Simulation summary

formula & symmetry & case & experiment & functional & remark & result \\
\hline
scandium indium sulfide ScIn$_3$S$_6$ & R$\bar{3}$ & - & - & r2SCAN+rVV10 & - & volume per atom 22 A^3/atom \\
ZrMn2 & P63/mmc & (0001) surface & - & r²SCAN & - & workfunction 3.2 eV \\
SeF$_6$ & R$\bar{3}$ & - & - & optB86b-vdW & - & magnetization M 0.0 μB per atom \\
Y$_{12}$Cu$_5$Bi intermetallic & Immm & - & - & r²SCAN & - & enthalpy of formation -0.2 eV per atom \\
(20$\bar{1}$) ordered Mg$_{0.0625}$Zn$_{1.9375}$OSe surface & C2 & - & - & r²SCAN & - & surface energy per unit area 0.7 J/m2 \\
Zr$_4$BN$_3$ & Pm$\bar{3}$m & - & - & PBEsol & - & shear modulus 158 GPa; E 390 GPa \\
9R-MnBaO$_3$ & - & - & MnBaO3 (β, hexagonal, P63/mmc): density = 6.07 g/cm³ (pycnometry) & r²SCAN & - & mass per unit volume 6.19 g/cm³; ΔE vs. competing phases -28 meV/atom; cohesive energy (E$_{coh}$) 5.38 eV per atom \\
scandium germanide ScGe$_2$ & Cmcm & (111) face & - & r2SCAN+rVV10 & - & workfunction 4.2 eV \\
SnIn₆Pd₂Ce (103) & I4/mmm, no. 139 & - & - & RPBE & - & surface energy per unit area 0.6 J/m2 \\
(100) La$_2$SbO$_2$ surface & I4/mmm & - & - & r²SCAN & - & workfunction 2.2 eV \\
strontium magnesium oxide Sr$_3$Mg$_2$O$_5$ & Immm & - & - & r²SCAN & - & mass per unit volume 4.45 g/cm³; ΔE vs. competing phases 245 meV/atom; cohesive energy (E$_{coh}$) 5.03 eV per atom \\
sodium cerium oxide Na$_2$CeO$_3$ & C2/c & - & - & HSE06 & - & calculated band-gap energy 4.4 eV \\
calcite CaCO3 & R-3c & - & - & an estimate of Ce³⁺'s light (PBEsol ΔSCF and a learned potential's force constants) & - & estimated Ce³⁺ Stokes shift 0.31 eV; estimated PL linewidth of each Ce(III) doublet component at T = 300 K 225 meV \\
ScAu2In & Fm-3m & - & - & PBEsol & - & mass per unit volume 12.31 g/cm³; ΔE vs. competing phases 2 meV/atom; DOS(E$_F$) 0.44 per eV per atom \\
calcium vanadium technetium oxide Ca$_{12}$V$_7$TcO$_{32}$ & P1 & - & - & r²SCAN & the magnetic order is undecided & magnetization M 0.0 μB per atom \\
Gd$_4$O$_4$Se$_3$ & Amm2 & - & - & r²SCAN & - & enthalpy of formation -3.0 eV per atom \\
(010) In$_2$Na$_2$GeSe$_6$ surface & Cc & - & - & r2SCAN+rVV10 & - & surface energy per unit area 0.4 J/m2 \\
indium titanium selenide InTi$_4$Se$_8$ & R$\bar{3}$m & point defect V$_{\mathrm{In}}^{0}$, In-rich chemical potentials & - & r2SCAN+rVV10 & - & formation energy 0.4 eV \\
Sc2Ti4O9 & P-3c1 & (11-20) surface & - & r²SCAN & - & workfunction 3.5 eV \\
silver palladium selenide AgPd$_2$Se$_3$ & P$\bar{3}$m1 & - & - & r²SCAN & - & volume per atom 21 A^3/atom \\
YCrB$_2$O$_6$ & R$\bar{3}$ & gap: HSE06, wavelength: 589, thickness: 500 & - & r2SCAN+U with independent particles and HSE06's gap, where absorption reaches 1 per μm & by direct transitions alone, 0.30 eV above the indirect gap & photon energy at which the absorption coefficient reaches 1 μm⁻¹ 5.14 eV \\
CaNdBi intermetallic & I4/mmm & - & - & r2SCAN+rVV10 & - & lowest antisite pair formation energy 0.31 eV \\
Sr3Sc4O9 & R3 & - & - & HSEsol & - & calculated E$_g$ (direct) 5.14 eV; mass per unit volume 4.57 g/cm³; ΔE vs. competing phases 43 meV/atom \\
WRu$_2$ intermetallic & I4$_1$/amd & (001) face & - & the study of adsorption in the RPA (on RPBE's orbitals and structures) & - & RPA energy of atop CO relative to its most stable non-atop site 0.62 eV \\
calcium gadolinium aluminum oxide CaGdAlO$_4$ & I4mm & - & - & r²SCAN & - & bulk modulus 179 GPa \\
Ag5Au2Al & Pbam & (201) surface & - & r²SCAN & - & workfunction 4.6 eV \\
Dy$_2$Ir$_2$Zn intermetallic & Immm & (112) face & - & r²SCAN & - & surface energy per unit area 1.4 J/m2 \\
zirconium tantalum nitride ZrTaN$_3$ & Pnma & point defect O$_{\mathrm{N}}$ & - & a hydrogen-like model (on r2SCAN's band mass) & a hydrogen-like estimate & donor ionization energy 0.03 eV; deepest defect energy level (above the VBM or below the CBM, whichever is closer) 0.03 eV \\
ReAl$_2$ intermetallic & Fddd & (001) face & - & r²SCAN & - & r2SCAN E$_{ads}$(N$_2$, molecular) -0.84 eV \\
Sc17TiIr6O36 & P1 & - & - & r²SCAN & the magnetic order is undecided & largest atomic magnetic moment 0.63 μB; volume magnetization μ$_{0M}$ 0.02 T; lowest energy among non-FM spin configurations, referenced to FM 0.0 meV per magnetic atom \\
LiEu$_2$Hg intermetallic & P4/mmm & - & - & r2SCAN+rVV10 & - & magnetization M 0.0 μB per atom \\
Li$_2$GeS$_3$ & Cmc2$_1$ & - & - & r²SCAN & - & enthalpy of formation -1.0 eV per atom \\